{"formula": "MgIrAs", "sg": "P4/nmm, No. 129", "xc": "r2SCAN", "cell volume per atom [Å3/atom]": 17.1}
{"formula": "MgVI4", "sg": "R-3m, No. 166", "xc": "r²SCAN+rVV10", "cell volume per atom [Å3/atom]": 33.3}
{"formula": "Rb3YF6", "sg": "I4/mmm, No. 139", "xc": "r2SCAN", "cell volume per atom [Å3/atom]": 23.5, "observed": "volume 20.16 Å³/atom (diffraction)"}
{"formula": "CdGeO3", "sg": "R32", "xc": "r2SCAN", "cell volume per atom [Å3/atom]": 23.2, "observed": "CdGeO3 (C2/c): volume 13.41 Å³/atom (diffraction)"}
{"formula": "CrMoCl6", "sg": "P-31m, No. 162", "xc": "r²SCAN+U+rVV10", "cell volume per atom [Å3/atom]": 24.6}
{"formula": "chalcopyrite AgAlTe2", "xc": "HSEsol", "cell volume per atom [Å3/atom]": 29.8, "observed": "volume 29.31 Å³/atom (diffraction)"}
{"formula": "LiRhGe", "sg": "P4/nmm, No. 129", "xc": "r2SCAN", "cell volume per atom [Å3/atom]": 16.7}
{"formula": "LiIrNbO6", "sg": "P42nm", "xc": "r2SCAN", "cell volume per atom [Å3/atom]": 11.1}